## Ni5IrGe3 (#38)
MACE-MPA-0 (machine-learned potential) results
remark: without LO-TO splitting
highest optical phonon frequency at Γ: 286 cm^-1

## TiNi2Al (#123)
r2SCAN results
remark: without LO-TO splitting
highest optical phonon frequency at Γ: 362 cm^-1

## Ga3AlNP3 (Pmm2)
PET-OMat-S (machine-learned potential) results
remark: without LO-TO splitting
highest optical phonon frequency at Γ: 486 cm^-1

## Ti2RuNi2Ga5 (#123)
PBEsol results
remark: without LO-TO splitting
highest optical phonon frequency at Γ: 252 cm^-1

## AgCu2In5 (#8)
PET-OMat-S (machine-learned potential) results
remark: without LO-TO splitting
highest optical phonon frequency at Γ: 176 cm^-1

## HfPd2In (#123), uniaxial ε_[100] = +1.5%, ε_⊥ = 0
PET-OMat-S (machine-learned potential) results
remark: without LO-TO splitting
highest optical phonon frequency at Γ: 147 cm^-1

## Au2PdSn4 (#166)
PBEsol results
remark: without LO-TO splitting
highest optical phonon frequency at Γ: 180 cm^-1

## C3H20N4S10 (#42), at p = 1.5 GPa
MACE-MPA-0+D3(BJ) (machine-learned potential) results
remark: without LO-TO splitting
highest optical phonon frequency at Γ: 3099 cm^-1

## Ce2Ir3PdSi4 (#115)
PBEsol results
remark: without LO-TO splitting
highest optical phonon frequency at Γ: 407 cm^-1

## HgGaTe2 (I4/mcm)
PBEsol results
remark: without LO-TO splitting
highest optical phonon frequency at Γ: 216 cm^-1

## MgZrS2 (#194)
PBEsol results
remark: without LO-TO splitting
highest optical phonon frequency at Γ: 414 cm^-1

## TaTi2 (Fd-3m)
PBEsol results
remark: without LO-TO splitting
highest optical phonon frequency at Γ: 357 cm^-1

## MoIr2Co (#38)
MACE-MPA-0 (machine-learned potential) results
remark: without LO-TO splitting
highest optical phonon frequency at Γ: 197 cm^-1

## CO2 (#136), at p = 4 GPa
r2SCAN+D3(BJ) results
remark: without LO-TO splitting
highest optical phonon frequency at Γ: 2380 cm^-1
experimental value: CO2 (alpha-CO2 (cubic), Pa-3): highest zone-centre phonon = 2344 cm⁻¹ (film, 65 K, infrared transmission spectroscopy)

## Sc2PdSi2 (#12)
HSE06 results
remark: without LO-TO splitting
highest optical phonon frequency at Γ: 435 cm^-1

## Pd8Ag (#139)
GFN1-xTB (tight binding) results
remark: without LO-TO splitting
highest optical phonon frequency at Γ: 168 cm^-1